* SnGeSiN4 in Cc: GGA-PBEsol atomic volume 11.9 Å3/atom
* Sn2GeSi in R3m, (11-20) surface, 6.4 Å film, hydrogen-capped: HSE ionization energy 5.03 eV
* LiAlSn2O6 in R3, neutral Sn-site vacancy (V_{Sn}) (site 1 of 2), 40-atom supercell: GGA-PBEsol total spin magnetic moment of the cell 3.999 Bohr magnetons, largest local spin magnetic moment μ_spin 0.521 Bohr magnetons
* WMoTe4 in Pmn2_1, atomically thin sheet, 2 layers thick: rev-vdW-DF2 near-Fermi-level density of states (DOS, window half-width ≈ 0.2 eV) 0.210 states/eV per atom
* AuAg in P-6m2, neutral Au interstitial, 36-atom cell: GGA-PBEsol (remark: doubtful) near-Fermi-level density of states (DOS, window half-width ≈ 0.4 eV) 0.279 states/eV per atom
* (11-20) Mo3Ru3Co surface in R3m, 6.7 Å slab: GGA-PBEsol near-Fermi-level density of states (DOS, window half-width ≈ 0.2 eV) 1.170 states/eV per atom, near-EF spin polarization -4.95 %, largest local spin magnetic moment μ_spin 1.044 Bohr magnetons
* hexagonal perovskite RbNiCl3, neutral Ni-site vacancy (V_{Ni}), 30-atom supercell: GGA-PBEsol (remark: not the ground state) total spin magnetic moment of the cell 8 Bohr magnetons, largest local spin magnetic moment μ_spin 1.349 Bohr magnetons
* hexagonal GaTe in P63/mmc, sheet, 2 layers: DFT-LDA ionization energy 5.03 eV [expt.: GaTe (C2/m): ionisation energy 4.95 eV]
* (11-20) Na3I2Br surface in P-6m2, 6.5 Å slab: PBE+D3(BJ) (remark: doubtful: it includes the strain energy of another functional's geometry) surface energy 0.37 J/m²
* In2Al3P4As in R3m: GGA-PBEsol minimum optical phonon frequency ω_min at the Γ point (imaginary modes negative) 43.43 cm^-1
* (11-20) HfMoN2 surface in P-6m2, 6.0 Å slab: GGA-PBE work function Φ 3.86 eV
* NbW3S4Se4 in P3m1: PBE+D3(BJ) formation energy -0.79 eV/atom
* Ga6Al2In4As3Sb9 in Cm: PET-OMat-S (machine-learned potential) Hill-averaged shear modulus GH 25.15 GPa, VRH-averaged elastic modulus E 63.56 GPa, max. Γ phonon freq. (computed cell) 302.4 cm^-1, excess enthalpy over a mechanical mixture of R3m Ga2Al2AsSb3 and R3m Ga2In2AsSb3 -1.789 meV per atom, Hill-averaged Poisson ratio 0.264, Vickers hardness (empirical model) 3.797 GPa
* Cu2GaAlO4 in P-3m1: AM05 calculated largest eigenvalue gap in the neighborhood of the Fermi level 1.398 eV, calculated electronic gap between occupied and empty levels 1.398 eV [expt.: CuAl0.5Ga0.5O2 (alloy, R-3m): band gap 2.84 eV (optical absorption)]
* InGa5Te6 in Cm, sheet, 1 layer: r2SCAN+D3(BJ) ionization energy 5.21 eV
* CdSnSi2O6 in C2/c: DFT-LDA (remark: doubtful: it includes the strain energy of another functional's geometry) formation energy -2.36 eV/atom
* (100) FeNiB2 surface in Pmn2_1, 7.7 Å slab: GGA-PBE (remark: doubtful) near-Fermi-level density of states (DOS, window half-width ≈ 0.2 eV) 0.559 states/eV per atom
* zinc-blende GaN: PET-MAD-S 1.6 (machine-learned potential) atomic volume 11.4 Å3/atom [expt.: GaN (P63mc): volume 11.52 Å³/atom (diffraction)]
* (100) α-Nb2C surface in Pnma, 16.3 Å slab: optB88-vdW near-Fermi-level density of states (DOS, window half-width ≈ 0.2 eV) 0.583 states/eV per atom
* In4Te2SeS in P3m1, substitutional P impurity at the Se site (P_{Se}), 1/4 substitution: optB86b-vdW (remark: doubtful: the moment doesn't fit the electron count, so bands are partly filled on this k-mesh) total spin magnetic moment of the cell 0.560 Bohr magnetons, largest local spin magnetic moment μ_spin 0.046 Bohr magnetons
* Au3AgIn in P3m1: PET-MAD-S 1.6 (machine-learned potential) minimum optical phonon frequency ω_min at the Γ point (imaginary modes negative) 45.35 cm^-1
* Al2AsP in P-4m2, Se substituting for P, 1 in 8: GGA-PBEsol (remark: doubtful) substitution energy 0.54 eV
* Ge2SSe, P substituting for S in a sheet, under -1.2% of biaxial strain in its plane, 12.5% P: GGA-PBEsol (remark: doubtful) total spin magnetic moment of the cell 0.391 Bohr magnetons, largest local spin magnetic moment μ_spin 0.075 Bohr magnetons
* (11-20) InGaPAs surface in R3m, 6.2 Å slab: GLLB-SC calculated minimum direct band gap 1.641 eV